{"compound": "germanium-I", "method": "HSEsol", "mean atomic volume [Å3/atom]": 22.3, "expt.": "volume 22.64 Å³/atom (298 K, diffraction)"}
{"compound": "beta-tantalum oxynitride", "method": "DD-r²SCANH with spin-orbit coupling", "minimum direct energy gap less the fundamental gap with the dielectric-dependent hybrid DD-r²SCANH [eV]": 0.22}
{"compound": "CoSc7Cl12", "space_group": "R-3", "method": "r²SCAN+rVV10", "mean atomic volume [Å3/atom]": 22.7}
{"compound": "Zr3GeO8", "space_group": "I-42m", "system": "compare: mixture", "method": "RPBE against the same mixture relaxed again", "RPBE reaction energy for formation from the competing phases [meV atom⁻¹]": 5}
{"compound": "hexagonal Ni3Sn(10-10) surface", "system": "NSP calculation", "method": "r²SCAN", "vacuum work function [eV]": 4.49}
{"compound": "Ti8ON7(1 0 0) surface", "space_group": "Fm-3m", "method": "r²SCAN+rVV10", "E_surf [J m⁻²]": 1.83}
{"compound": "delafossite AgScO2", "method": "HSE06", "minimum vertical separation between the two lowest conduction bands near the CBM (HSE06, up to 5 eV) [eV]": 2.35}
{"compound": "AgCdGaTe3", "space_group": "C222", "method": "r²SCAN+rVV10", "density [g/cm3]": 5.89, "energy relative to competing phases [meV atom⁻¹]": 20, "E_coh [eV/atom]": 2.86}
{"compound": "Bi2OS2", "space_group": "P4/nmm", "method": "r²SCAN+rVV10", "enthalpy of formation [eV/atom]": -0.79}
{"compound": "scandium oxide", "space_group": "R-3c", "method": "HSE06", "calculated direct band gap [eV]": 6.18, "expt.": "Sc2O3 (cubic, Ia-3): band gap 6.0 eV"}
{"compound": "Li16Tl15MgZn16S32", "space_group": "P1", "method": "r²SCANh", "enthalpy of formation [eV/atom]": -0.96}
{"compound": "La17Sc6MoO36(0 0 1) surface", "space_group": "P1", "method": "r²SCAN", "remark": "may be polar", "E_surf [J m⁻²]": 0.99}
{"compound": "AgZnInTe3", "space_group": "I-42d", "method": "G₀W₀@r²SCAN (with r²SCAN's spin-orbit coupling added)", "calculated minimum direct band gap (G0W0+SOC) [eV]": 1.13, "calculated ΔE_g (direct minus fundamental, SOC-corrected G0W0) [eV]": 0.00}
{"compound": "Ge3SiO8", "space_group": "P3221", "method": "HSE06", "calculated direct band gap [eV]": 5.89, "calculated E_g (with SOC) [eV]": 5.86, "density [g/cm3]": 3.76, "energy relative to competing phases [meV atom⁻¹]": 17}
{"compound": "CoNi7Si8", "space_group": "P-1", "system": "Be_i center", "method": "r²SCAN", "excess volume of the cell with one added Be atom over the pristine cell [Å3]": 7.3, "change in total magnetic moment of the cell on adding one Be atom [μB]": 0.00}
{"compound": "Nd2Ni2Al", "space_group": "Immm", "method": "r²SCAN", "remark": "4f moments left out", "net magnetic moment μ [μ_B/atom]": 0.00}